Computed values

Task: estimate the PET-OMAD-S+D3(BJ) (machine-learned potential) result for ordered Al0.5In0.5Sb (P-4m2).
Answer: mean atomic volume 30.6 Å3/atom

Task: estimate the SevenNet-l3i5 (machine-learned potential) result for Al3As2Ga3P4 (Cm).
Answer: ΔE_f -0.50 eV atom⁻¹

Task: estimate the GGA-PBEsol result for HfMoO5 (Pmn21) (remark: doubtful).
Answer: hole conductivity effective mass (directional harmonic mean) 3.673 m₀

Task: estimate the r²SCAN result for Cu_{Ni} (next to 4 Ni and 8 Ru) in CoNi4Ru3 (P2/m) (1 in 16) (remark: doubtful: it includes the strain energy of another functional's geometry).
Answer: substitution energy 0.35 eV

Q: What does GGA-PBEsol give for an atomically thin sheet of MoSe2?
A: The conduction band minimum below the vacuum level is 3.79 eV.

Task: estimate the LDA result for Ge_{Al} in AlGaIn2Te4 (P3m1) (1 in 4) (remark: doubtful: the moment doesn't fit the electron count, so bands are partly filled on this k-mesh).
Answer: total spin magnetic moment of the cell 0.556 μB and largest local magnetic moment (spin contribution) 0.124 μB

Q: What does GGA-PBE give for the (010) surface of Zr2GaBi (Amm2) (7.8 Å film)?
A: The near-Fermi-level density of states (DOS, window half-width ≈ 0.2 eV) is 1.043 states/eV per atom.

Q: What does GGA-PBEsol give for the Bi2O2Te(101) surface (I4/mmm) (3.8 Å film)?
A: The conduction band minimum below the vacuum level is 3.68 eV.

Q: What does r2SCAN+rVV10 give for an atomically thin sheet of PtS2Se2Sn (P2/m) (1 layer)?
A: The computed minimum direct band gap is 1.748 eV.

Q: What does GGA-PBEsol give for AgCo (P-6m2)?
A: The near-Fermi-level density of states (DOS, window half-width ≈ 0.2 eV) is 1.186 states/eV per atom, the avg. Fermi velocity v_F is 2.981 10⁵ m/s, the spin polarization near the Fermi level is -74.50 % and the largest local magnetic moment (spin contribution) is 1.808 μB.

When Al (Fm-3m) is measured, the volume is 16.60 Å³/atom (diffraction).
Task: estimate the LDA result for alpha-Al.
Answer: mean atomic volume 15.9 Å3/atom

Task: estimate the GGA-PBEsol result for the LiSbTe2(11-20) surface (P-3m1) (8.5 Å film).
Answer: computed bandgap 0.58 eV

Task: estimate the GGA-PBEsol result for RuIr3O8 (Cmmm).
Answer: Debye temperature from elastic wave velocities 476.8 K

Q: What does GGA-PBE give for CdHg6Se2Te5 (R3m)?
A: The lattice parameter along the a axis is 4.631 angstrom and the c lattice constant is 79.24 angstrom.

Q: What does LDA give for BiSbSnTe4 (R3m) (remark: doubtful: the gap is so narrow that the bands may be crossed or inverted)?
A: The computed minimum direct band gap is 0.078 eV.

Q: What does GGA-PBE give for TiW2 (Fmmm)?
A: The near-Fermi-level density of states (DOS, window half-width ≈ 0.2 eV) is 1.016 states/eV per atom and the avg. Fermi velocity v_F is 4.453 10⁵ m/s.

Task: estimate the PET-OMat-S+D3(BJ) (machine-learned potential) result for the layered hexagonal AlN(10-10) surface (P63/mmc) (8.6 Å film).
Answer: surface formation energy 2.33 J m-2

Q: What does PBE+D3(BJ) give for P_{Se} in trigonal Se (P3221) (11.1% P)?
A: The lattice parameter along the a axis is 4.046 angstrom, the c lattice constant is 5.025 angstrom, the ⟨d⟩ from the doped site to its 2 NNs is 2.305 angstrom and the lattice volume change on a per-atom basis is -4.675 %.

Task: estimate the GGA-PBEsol result for the Co4Fe(110) surface (I4/mmm) (5.2 Å film).
Answer: surface formation energy 2.92 J m-2

Task: estimate the GGA-PBE result for Mg8S6SeTe (Cm).
Answer: mean atomic volume 25.3 Å3/atom

Q: What does LDA give for B2 ScRu (Pm-3m)?
A: The near-Fermi-level density of states (DOS, window half-width ≈ 0.4 eV) is 0.840 states/eV per atom.

Q: What does GGA-PBEsol give for the NiPtTe2(11-20) surface (R3m) (5.8 Å film)?
A: The near-Fermi-level density of states (DOS, window half-width ≈ 0.2 eV) is 0.669 states/eV per atom.

Q: What does MACE-MPA-0 (machine-learned potential) give for the (100) surface of LaSi2NbO8 (I-4m2) (10.3 Å film)?
A: The surface formation energy is 0.39 J m-2.

Task: estimate the HSE06@PBE result for an atomically thin sheet of HfSSe (P3m1) (5 layers) (remark: doubtful).
Answer: ionization potential 6.16 eV

When O2Si (amorphous) is measured, the mean surface energy is 0.259 J/m² (296 K, surface enthalpy, dried precipitated silica gel, heat of solution calorimetry).
Q: What does LDA give for the O2Si(010) surface (Cc) (8.8 Å film) (remark: doubtful: it includes the strain energy of another functional's geometry)?
A: The surface formation energy is 1.87 J m-2.

Q: What does GGA-PBEsol give for the ordered Zr0.5Ti0.5Si2(110) surface (C2/m) (7.0 Å film)?
A: The mean nearest-neighbour distance is 2.471 angstrom, the height difference between the highest and lowest nuclei in the film is 6.075 angstrom and the min. internuclear distance is 2.353 angstrom.

When O2Sn (rutile, P42/mnm) is measured, the formation enthalpy is -138.8 kcal/mol.
Q: What does r²SCAN give for O2Sn (Pbca) (remark: doubtful: it includes the strain energy of another functional's geometry)?
A: The ΔE_f is -1.81 eV atom⁻¹.

Q: What does vdW-DF-cx give for the CoRuSi2(110) surface (P4/mmm) (6.1 Å film)?
A: The work function Φ is 4.88 eV.

Task: estimate the LDA (VWN) result for the (001) surface of rock-salt InN (Fm-3m) (7.1 Å film) (remark: doubtful).
Answer: near-Fermi-level density of states (DOS, window half-width ≈ 0.2 eV) 0.167 states/eV per atom

Task: estimate the r²SCAN result for the 2H-CSi(11-20) surface (9.2 Å film, hydrogen-capped).
Answer: distance between the slab's top and bottom atomic planes, not counting H 7.651 angstrom and smallest separation between two non-hydrogen atoms 1.865 angstrom

Task: estimate the GGA-PBEsol result for Zr_{Ti} in tetragonal O4TiZn2 (1 in 4).
Answer: substitution energy -0.52 eV

As measured, bulk HfO4Si (amorphous) has a band gap of 6.0 eV.
Task: estimate the PBE0@PBE result for the HfO4Si(110) surface (I41/amd) (11.6 Å film).
Answer: computed bandgap 7.16 eV